First-principles data

ZrAsPS6 [#6]
functional: PET-OMAD-S (machine-learned potential)
V/N: 25.4 Å3/atom

EuO [Fm-3m]
functional: MACE-MPA-0 (machine-learned potential)
V/N: 16.4 Å3/atom
measured: volume 17.01 Å³/atom (diffraction)

ordered Sn0.25Ge0.5Si0.25O2 [#6]
functional: rigid-ion Morse (force field)
V/N: 9.7 Å3/atom

InZnMg2 [#44]
functional: GGA-PBE
V/N: 21.5 Å3/atom

NiAs-type NiBi
functional: GGA-PBE
V/N: 20.0 Å3/atom

SnPbSSe [#8]
functional: GGA-PBEsol
V/N: 25.9 Å3/atom

Ca2SrAsBr3 [#123]
functional: LAK
V/N: 32.1 Å3/atom

ordered Ta2Mo0.5W0.5CN2 [#8]
functional: GGA-PBEsol
V/N: 10.5 Å3/atom

In3ScO6 [#7]
functional: GGA-PBE
V/N: 12.5 Å3/atom

ZnCdMg2TeSO2 [#6]
functional: GGA-PBEsol
V/N: 18.5 Å3/atom

SnZrS2Se2 [#6]
functional: PBE+D3(BJ)
V/N: 24.0 Å3/atom

Sr3MgNb2O9 (strontium magnesium niobate) [#164]
functional: r2SCAN+rVV10
V/N: 12.7 Å3/atom

In2AlGaSe2Te2 [Pm]
functional: PBE+D3(BJ)
V/N: 29.5 Å3/atom

YAlO3 (yttrium monoaluminate) [#155]
functional: GGA-PBEsol
V/N: 11.3 Å3/atom
measured: YAlO3 (P63/mmc): volume 12.34 Å³/atom (diffraction)

AlSe [C2/m]
functional: PET-OMat-S+D3(BJ) (machine-learned potential)
V/N: 25.6 Å3/atom

ordered Sn0.5Ge0.5 [#44]
functional: MACE-MPA-0 (machine-learned potential)
V/N: 29.2 Å3/atom

zinc blende Si0.5Ge0.5 [#216]
functional: GFN1-xTB (tight binding)
V/N: 23.1 Å3/atom

BP (boron monophosphide) [#166]
functional: SevenNet-l3i5 (machine-learned potential)
V/N: 11.7 Å3/atom
measured: BP (F-43m): volume 11.77 Å³/atom (diffraction)

ordered Cd0.5Zn0.5Te [#160]
functional: GGA-PBE
V/N: 32.8 Å3/atom

TiSi [Cmmm]
functional: PET-OMAD-S (machine-learned potential)
V/N: 14.1 Å3/atom

cubic spinel cadmium indium oxide
functional: MACE-MPA-0+D3(BJ) (machine-learned potential)
V/N: 14.2 Å3/atom
measured: volume 13.75 Å³/atom (diffraction)

ordered K1.5Na0.5TeO4 [#164]
functional: GGA-PBEsol
V/N: 17.5 Å3/atom

ordered Al0.75In0.25N [#215]
functional: r2SCAN+D4
V/N: 11.5 Å3/atom

Al5GaSb6 [#6]
functional: GGA-PBEsol
V/N: 29.2 Å3/atom

W2Ta2C3N [#42]
functional: GGA-PBEsol
V/N: 10.6 Å3/atom

WCd2ZnN4 [#7]
functional: PET-OMat-S (machine-learned potential)
V/N: 14.7 Å3/atom

Ru6YLaB4 [#191]
functional: r²SCAN
V/N: 13.4 Å3/atom

B2 CuY
functional: PET-OMat-S (machine-learned potential)
V/N: 20.9 Å3/atom

CeZr3O8 [Pm-3m]
functional: GGA-PBEsol
V/N: 11.4 Å3/atom

Bi8TeSe5 [P2/m]
functional: GFN1-xTB (tight binding)
V/N: 28.1 Å3/atom

B3 aluminium arsenide
functional: PW91
V/N: 23.5 Å3/atom
measured: volume 22.67 Å³/atom (diffraction)

malayaite (SnCaSiO5)
functional: rigid-ion Morse (force field)
V/N: 12.5 Å3/atom
measured: volume 12.16 Å³/atom (diffraction)